compound; space group; observed; theory; volume per atom [A^3/atom]
TiV₂; P6/mmm; -; r²SCAN; 14.7
Ba₄OCl₆; P6₃mc; volume 29.31 Å³/atom (diffraction); r²SCAN; 30.0
SrDy₂O₄; Pnma; -; r²SCAN; 14.6
HfTa₂B₆; P6/mmm; -; r²SCAN; 9.3
Fe₃Rh₄Ga; P4/mmm; -; r²SCAN; 13.4
Ba₂Ru₂O₇; Fd-3m; -; r²SCAN; 14.0
AgMgGaSe₃; Cc; -; r²SCAN; 25.4
Na₃AlAs₂; Ibam; -; r²SCAN; 24.1
Ac₂Ge₂Te; R-3m; -; r²SCAN+rVV10; 30.6
Ag₃HfTe₄; P-43m; -; r²SCAN+rVV10; 31.6
CrTaO₄; I4₁md; -; HSE06; 10.8
Ti3CS; Cmcm; -; r²SCAN; 12.9
Li₅Fe₃Ti₂O₁₀; P1; -; r²SCAN; 9.1
Fe₃GaSi₂; P2₁2₁2₁; -; r²SCAN+rVV10; 11.5
HgWO4; C2/c; volume 13.47 Å³/atom (295 K, diffraction); r²SCAN+U; 13.7
MgInF₅; C2/c; -; r²SCAN+rVV10; 12.9